DFT results

Ta4WMn in P4/mmm, no. 123 by DFT-r2SCAN -> volume 16.4 Å³/atom
YSc2PtGa3Ge2 in Amm2, no. 38 by DFT-r2SCAN -> volume 18.3 Å³/atom
Y5ScSe6 in C2/m, no. 12 by DFT-r2SCAN -> volume 23.3 Å³/atom
CH3Br in Cmc21, no. 36 by r2SCAN+rVV10 -> volume 12.7 Å³/atom
MnPd6Au in P4/mmm, no. 123 by DFT-r2SCAN -> volume 15.2 Å³/atom
ordered Rb0.5K0.5Cl3 in P2/m, no. 10 by r2SCAN+rVV10 -> volume 26.9 Å³/atom
Sr2Mg4AlSn3 in P-4m2, no. 115 by DFT-r2SCAN -> volume 27.1 Å³/atom
RbTlWS4 in P21/m, no. 11 by r2SCAN+rVV10 -> volume 29.6 Å³/atom
Cs3Pd2Cl7 in I4/mmm, no. 139 by r2SCAN+rVV10 -> volume 27.9 Å³/atom
MgPtAu2 in P4/mmm by DFT-r2SCAN -> volume 16.4 Å³/atom
Ti5NbIr2 in P-4m2, no. 115 by DFT-r2SCAN -> volume 15.9 Å³/atom
Na2BeSnCl6 in R3, no. 146 by r2SCAN+rVV10 -> volume 25.4 Å³/atom
(PCl4)(Cl3) in P-421m, no. 113 by r2SCAN+rVV10 -> volume 29.1 Å³/atom
CoSi64 in P-43m by DFT-r2SCAN -> volume 19.9 Å³/atom
Tl2Hg3S4 in C2/c by r2SCAN+rVV10 -> volume 25.4 Å³/atom; vs experiment: volume 25.07 Å³/atom (293 K, diffraction)
CsRhH4 in C2/c, no. 15 by DFT-r2SCAN -> volume 16.8 Å³/atom